Compound  Symmetry  System  Functional  Remark  Result  observed
rhombohedral ordered Ga0.5Al0.5BO3  R-3, rhombohedral  gold interstitial (Au(i))  r²SCAN, against HSE06's band edges  -  defect's donor level, below the conduction-band bottom 2.24 eV; defect's acceptor level, above the valence-band top 5.17 eV; defect's deepest level, from the nearer band edge 2.24 eV  -
monoclinic VTeO4F  P21, monoclinic  -  r²SCAN+rVV10  -  formation energy -2.00 eV per atom  -
(100)-oriented monoclinic Ir5Si4 surface  P2/m, monoclinic  -  DFT (r2SCAN)  -  surface energy 1.49 J/m²  -
orthorhombic CdInF3  Pnma, orthorhombic  -  r²SCAN+rVV10  -  magnetic moment 0.00 μB per atom  -
santarosaite (copper(II) metaborate)  -  -  r²SCAN+U  -  volume 8.8 Å³ per atom  volume 8.82 Å³/atom (diffraction)
MoGeSi  I4mm  -  hybrid DFT (HSE06)  -  computed band gap 0.00 eV  -
hexagonal KSr2PCl2  P63/mmc, hexagonal  -  DFT (r2SCAN)  -  density 2.85 g/cm³; energy above competing phases 19 meV/atom; cohesive energy 3.77 eV/atom  -
Ti2ReTl  P4/nmm  -  r²SCAN+rVV10  -  volume 18.2 Å³ per atom  -
orthorhombic NaMnFeO4  Pmmn, orthorhombic  -  DFT (r2SCAN)  -  shear modulus 44 GPa; Young's modulus 114 GPa  -
CaFeTeO6  P312  -  r²SCAN+U  the magnetic order is undecided  magnetic moment 0.44 μB per atom  -
orthorhombic Mg2ZrNi  Cmcm, orthorhombic  -  DFT (r2SCAN)  -  density 4.23 g/cm³; energy above competing phases 4 meV/atom; cohesive energy 3.67 eV/atom; states at Fermi level 0.43 per eV per atom  -
(221)-oriented orthorhombic NiGaSn surface  Cmce, orthorhombic  nonmagnetic calculation  DFT (r2SCAN)  -  work function 4.41 eV  -
SrPt3O6  Cmmm  -  r²SCANh  -  computed least direct gap 0.78 eV; density 10.47 g/cm³; energy above competing phases 18 meV/atom  -
monoclinic LuSnF7  P21/c, monoclinic  -  DFT (r2SCAN)  -  volume 14.1 Å³ per atom  -
CsAcTi2O6  Pm-3m  -  r²SCAN+rVV10  -  magnetic moment 0.00 μB per atom  -
(0001)-oriented trigonal Ta5C3N3 surface  P-31m, trigonal  -  DFT (r2SCAN)  -  work function 3.88 eV  -
cubic Ta3Ni2Si  Fd-3m, cubic  -  DFT (r2SCAN)  -  shear modulus 76 GPa; Young's modulus 204 GPa  -
LuHf2Pt3SnGeBi  C2221  -  DFT (r2SCAN)  -  shear modulus 61 GPa; Young's modulus 158 GPa  -
orthorhombic CsPt2Zn3  Cmcm, orthorhombic  -  DFT (r2SCAN)  -  bulk modulus 70 GPa  -
tetragonal KIr2B2  I4/mmm, tetragonal  -  r²SCAN+rVV10  -  density 8.27 g/cm³; energy above competing phases -49 meV/atom; cohesive energy 6.02 eV/atom; states at Fermi level 0.24 per eV per atom  -
(010)-oriented orthorhombic CaCdHf2O6 surface  Pmc21, orthorhombic  -  the study of adsorption in HSE06+D4 (starting from r²SCAN's structures)  -  adsorption energy of F by HSE06+D4 0.69 eV  -
monoclinic Sr4GeN4  C2/c, monoclinic  -  r²SCANh  -  computed least direct gap 2.10 eV; computed band gap with spin-orbit coupling 2.00 eV; density 4.89 g/cm³; energy above competing phases 24 meV/atom  -
(0001)-oriented hexagonal In2Ta3S6 surface  P-62m, hexagonal  -  r²SCAN+rVV10  -  work function 4.03 eV  -
(112)-oriented orthorhombic Y2Ni2Sn surface  Immm, orthorhombic  nonmagnetic calculation  DFT (r2SCAN)  -  work function 3.61 eV  -